DFT results

- β-H2CdO2, -2.4% biaxial strain parallel to (0001): r2SCAN+D3(BJ) mean electron effective mass 0.34 m_e
- Ba4Cl5F3 [#215]: PBEsol (remark: doubtful) hole mass (harmonic mean over directions) 1.848 m_e
- cristobalite-type BPO4 [I-4]: PBE0@PBE theoretical band gap 10.19 eV
- defect chalcopyrite CdGa2S4 [I-4]: PET-OMAD-S (machine-learned potential) volume 22.2 Å³/atom; vs measured: volume = 22.37 Å³/atom (diffraction)
- 3C-SiC [F-43m]: r2SCAN formation energy -0.36 eV/atom; vs measured: formation enthalpy = -65.3 kJ/mol (cubic, beta, 298.15 K)
- InAlP2 [#115], cell parameters taken from GaAlP2: PBEsol hole mass (harmonic mean over directions) 0.277 m_e
- wurtzite BP, -3.6% biaxial (11-20) strain at constant perpendicular cell length: GFN1-xTB (tight binding) theoretical smallest direct gap 2.289 eV; vs measured: BP (F-43m): smallest direct gap = 4.25 eV (film, photo- and electroreflectance)
- InN, -1.2% biaxial strain parallel to (0001): PET-OMat-S (machine-learned potential) volume 15.8 Å³/atom; vs measured: unstrained InN (P63mc): volume = 15.39 Å³/atom (diffraction)
- matlockite-type SrFI: PBEsol elastic constant C33 13.92 GPa, elastic constant C44 13.62 GPa, Poisson's ratio (Hill average) 0.207, longitudinal speed of sound in a polycrystal 2.796 km/s, transverse speed of sound in a polycrystal 1.700 km/s, elastic Debye temperature 188.4 K
- NaTl-type LiGa: PBE volume 15.6 Å³/atom; vs measured: volume = 14.67 Å³/atom (diffraction)
- defect chalcopyrite ZnGa2Te4 [I-4]: PBEsol bulk modulus 35 GPa; vs measured: ZnGa2Te4 (alloy, I-42m): bulk modulus = 39.8 GPa (295 K, diamond-anvil X-ray diffraction to 12.1 GPa)
- ScAgS2 [#156]: WC theoretical band gap 1.40 eV
- Zn2STe [P3m1], at 2 GPa: PBEsol volume 22.7 Å³/atom
- MgCdS2 [#115], +3% biaxial strain parallel to (001): PBEsol (remark: without LO-TO splitting) highest zone-center phonon frequency 339 cm-1
- InAlPAs [#156], +1.2% biaxial strain parallel to (0001): HSE06@PBE theoretical smallest direct gap 1.874 eV
- A15 Nb3Os: revPBE density of states within about 0.2 eV of the Fermi level 0.671 states/eV per atom